Formula	Space group	System	Theory	Remark	Result	experimental value
K3Cl2I	P-6m2	at 4 GPa	LDA	-	static ε_r 4.5	-
NaTaN₂	No. 166	-	PBEsol	-	softest optical mode frequency at q = 0 (negative if unstable) 62.69 1/cm; average high-frequency dielectric constant 8.992; isotropically averaged refractive index n(λ → ∞) 2.999	-
ordered Ge₀.₅Si₀.₅O₂	No. 9	-1.6% biaxial strain in the (001) plane	PBE	-	longest Si–X distance (X = first-shell neighbor) 1.639 angstrom; lattice strain perpendicular to the (001) planes 0.479 %	-
Ga6AlP7	R3m	+2% uniaxial strain along [11-20]	PBE	-	mean transverse normal strain -0.440 %	-
ScLaSi₂O₇	No. 5	-	MACE-MPA-0 (machine-learned potential)	-	formation energy -3.35 eV/atom	-
C49 hafnium disilicide	-	-	PBEsol	-	transverse wave speed c_T in a polycrystalline solid 3.535 km/s; θ_D from elastic constants 462.6 K	-
ordered Si₀.₅Ge₀.₅	No. 166	+1% biaxial strain in the (0001) plane	GFN1-xTB (tight binding)	without LO-TO splitting	highest Γ-point phonon frequency 418 1/cm	Si0.5Ge0.5 (diamond-type random alloy, Fd-3m): highest zone-centre phonon = 490 cm⁻¹ (film, 300 K, Raman scattering)
Eu2STe	P4/mmm	-	PET-OMat-S (machine-learned potential)	without LO-TO splitting	highest Γ-point phonon frequency 149 1/cm	-
VNb₂TaO₈	No. 10	-1% biaxial strain in the (100) plane	MACE-MPA-0 (machine-learned potential)	-	E_strained − E_unstrained 1.381 meV/atom; ⟨σ_∥⟩ (tension positive) -1.821 GPa	-
ordered Ga₀.₅Al₀.₅N	No. 123	+0.8% biaxial strain in the (001) plane	PBEsol	-	E_strained − E_unstrained 1.369 meV/atom; ⟨σ_∥⟩ (tension positive) 3.166 GPa	-
cubic perovskite cesium cadmium fluoride	-	-	SCAN	-	formation energy -2.72 eV/atom	-
rhombohedral BiFeO3	R3c	+0.5% biaxial strain in the (0001) plane	PBE	-	V/N 12.9 A^3/atom	unstrained BiFeO3 (R3c): volume = 12.36 Å³/atom (296 K, diffraction)
ordered In₀.₅Ga₀.₅Te	-	2D slab	r2SCAN	-	average nearest-neighbor distance 2.693 angstrom; height difference Δz between the highest and lowest atoms 5.275 angstrom; a-axis length 4.204 angstrom; average nearest-neighbor distance at the 3-coordinate Te site 2.769 angstrom	-
ordered In₀.₅Sc₀.₅N	No. 115	-0.5% biaxial strain in the (001) plane	PBE0	-	calculated band-gap energy 3.05 eV	-
ordered Mg₀.₅Zn₀.₅Bi₂O₆	No. 6	+0.8% biaxial strain in the (001) plane	PBEsol	-	E_strained − E_unstrained 1.077 meV/atom; ⟨σ_∥⟩ (tension positive) 1.562 GPa	-
ordered In₀.₄Ga₀.₂Al₀.₄As	No. 44	on the lattice of In2GaAl2Sb5	PBEsol	-	calculated band-gap energy 0.00 eV	-
Ca₃MgF₈	No. 65	-2% biaxial strain in the (010) plane	PBE	-	longest Mg–X distance (X = first-shell neighbor) 2.265 angstrom; lattice strain perpendicular to the (010) planes 0.992 %	-
ordered SrHf₀.₅Ti₀.₅O₃	No. 123	-1.6% biaxial strain in the (001) plane	PBEsol	-	V/N 12.5 A^3/atom	-
CuHg₄As₃	No. 187	-	MS2	-	density of electronic states g(E) within roughly 0.2 eV on either side of the Fermi level 0.373 states/eV per atom	-
CuGaO2	Pna21	-	PBEsol	-	Voigt–Reuss–Hill shear modulus 33.23 GPa; modulus of elasticity (Hill average) 89.63 GPa; VRH Poisson's ratio 0.348; polycrystalline longitudinal elastic wave velocity v_l 4.929 km/s; transverse wave speed c_T in a polycrystalline solid 2.377 km/s	-
ordered AlTe₀.₂₅Se₀.₅S₀.₂₅	No. 160	-	PBE+D3(BJ)	-	crystal density 3.519 g/cc; average nearest-neighbor distance 2.472 angstrom; a-axis length 3.772 angstrom; cell length c 48.89 angstrom; average nearest-neighbor distance at the 4-coordinate Al site 2.498 angstrom	-
GaAsP2	-	sheet, +0.75% uniaxial strain along a shortest lattice vector	HSE06@PBE	-	calculated minimum direct band gap 1.149 eV	-
ordered Hf₀.₂₅Ti₀.₇₅Si	No. 11	P21/m order with 30% unlike pairs	MS2	doubtful: it includes the strain energy of another functional's geometry	energy per atom referenced to the Pm atomic arrangement 2.680 meV/atom	-
Ga2InP3	P3m1	-	PBEsol	doubtful	average high-frequency dielectric constant 11.20; isotropically averaged refractive index n(λ → ∞) 3.346	-